First-principles data

monoclinic AgH4C2N3Se2 (P21/c)
functional: SevenNet-0+D3(BJ) (machine-learned potential)
softest optical mode frequency at q = 0 (negative if unstable): 21.12 cm^-1

NiCo6Pt (P-6m2)
functional: PBEsol+SOC
calculated Eg: 0.00 eV

orthorhombic LaCoIrAsP (C222)
functional: optB86b-vdW
formation energy from the elements: -0.83 eV/atom

rhombohedral BaNiSe2O8 (R-3)
functional: MS0
formation energy from the elements: -1.41 eV/atom

orthorhombic MgAgZn2S4 (Ama2)
functional: mBEEF
remark: doubtful: it includes the strain energy of another functional's geometry
formation energy from the elements: -0.77 eV/atom

rhombohedral MgPb3SnTe5 (R-3m), R3m order with 14% unlike pairs
functional: MACE-MPA-0 (machine-learned potential)
transverse wave speed cT in a polycrystalline solid: 1.708 km/s
Debye temperature derived from elastic moduli: 176.3 K

rhombohedral Rb4KH5 (R-3m)
functional: hybrid DFT (HSE06)
mean atomic volume: 26.4 Å³ per atom

tetragonal TaMnNiRh (I-4m2)
functional: PBEsol+DMFT
maximum long-time d-shell magnetic moment in the paramagnetic phase: 2.559 μB
maximum equal-time d-shell moment: 2.987 μB

BaFe2Ga5 (Immm)
functional: DFT (r2SCAN)
DOS within ~0.2 eV of EF: 0.511 states/eV per atom
spin polarization P close to the Fermi level: -42.14 %
largest local magnetic moment (spin contribution): 2.405 μB

monoclinic EuNi2In2 (C2/m)
functional: hybrid DFT (HSE06)
net magnetization: 1.41 μB/atom

orthorhombic C3H5N3O8 (Cmc21), -0.5% biaxial strain in the (001) plane
functional: r2SCAN+D3(BJ)
strain energy Es: 0.056 meV/atom
⟨σ∥⟩ (tension positive): -0.194 GPa

Ti3Co2Si3 (Cmcm), -1.2% uniaxial strain along [010]
functional: DFT-PBEsol
mean atomic volume: 13.2 Å³ per atom

tetragonal Ni2PdAl (P4/mmm)
functional: DFT (LDA)
DOS within ~0.2 eV of EF: 1.106 states/eV per atom
mean Fermi velocity ⟨vF⟩: 2.423 10⁵ m/s
largest local magnetic moment (spin contribution): 0.000 μB

ZrNbSi2As2 (P4mm)
functional: PET-OMAD-S (machine-learned potential)
formation energy from the elements: -0.77 eV/atom

orthorhombic ScZr2Cu3Al3 (Amm2)
functional: vdW-DF-cx
DOS within ~0.2 eV of EF: 0.569 states/eV per atom

monoclinic GeCl3F3Si (C2/m), at 1 GPa
functional: r2SCAN+rVV10+SOC
conduction-band effective mass: 0.78 mₑ

rhombohedral LiLa2FeO6 (R-3), -3% biaxial strain in the (11-20) plane
functional: hybrid DFT (HSE06)
remark: not the ground state; doubtful
conduction-band effective mass: 1.48 mₑ

orthorhombic Pt3Ag5 (Cmmm)
functional: r2SCAN-L
remark: doubtful
DOS within ~0.2 eV of EF: 0.387 states/eV per atom

rhombohedral MnFe2Al4 (R-3m)
functional: DFT-PBEsol
remark: not the ground state
mean atomic volume: 13.2 Å³ per atom

cubic UAuCu4 (F-43m)
functional: hybrid DFT (HSE06)
calculated Eg: 0.00 eV
measured: band gap 0 eV (AuBe5 type, a metal, no gap)

tetragonal Cs2MnBr4 (cesium tetrabromomanganate) (I4/mmm)
functional: DFT-PBEsol
remark: not the ground state
mean atomic volume: 35.5 Å³ per atom
measured: Cs2MnBr4 (Pnma): volume 38.27 Å³/atom (diffraction)

tetragonal Ti3Ru4 (I4/mmm)
functional: BEEF-vdW
DOS within ~0.2 eV of EF: 1.127 states/eV per atom

NiAg2Mn2O6 (R3)
functional: DFT (r2SCAN)
calculated Eg: 1.49 eV

trigonal Ca3Ag2Zn2P4 (P-3m1)
functional: vdW-DF-cx
calculated Eg: 0.00 eV

CrCo8 (I4/mmm), +1.6% uniaxial strain along [100]
functional: DFT-PBEsol
remark: doubtful
c lattice constant: 3.437 Å
density ρ: 9.177 g/cc
mean nearest-neighbor separation: 2.452 Å
minimum first-shell distance around Co: 2.450 Å
largest Co–ligand distance in the first coordination shell: 2.494 Å
avg. transverse strain εT: -0.402 %

Co8Fe4GaSi3 (Pm-3m)
functional: PBEsol+DMFT
maximum long-time d-shell magnetic moment in the paramagnetic phase: 2.549 μB
maximum equal-time d-shell moment: 2.752 μB

orthorhombic C3Se2 (Cmce)
functional: rev-vdW-DF2
calculated Eg: 1.14 eV

orthorhombic Hf3GeO (Cmcm), +2.4% uniaxial strain along [100]
functional: r2SCAN+rVV10
DOS within ~0.2 eV of EF: 0.303 states/eV per atom

tetragonal TaVIr2 (P4/mmm), P4/mmm order with 0% unlike pairs
functional: DFT-PBEsol
mean atomic volume: 14.5 Å³ per atom

hcp columbium (P63/mmc)
functional: TM
mean atomic volume: 18.3 Å³ per atom
measured: Nb (Im-3m): volume 18.07 Å³/atom (diffraction)

L10 FeNi (P4/mmm)
functional: DFT (LDA)
remark: doubtful: it includes the strain energy of another functional's geometry
E − E(CsCl-type): -176.9 meV/atom

MoPb3S6Se2 (C2/m)
functional: DFT-PBEsol
DOS within ~0.4 eV of EF: 0.631 states/eV per atom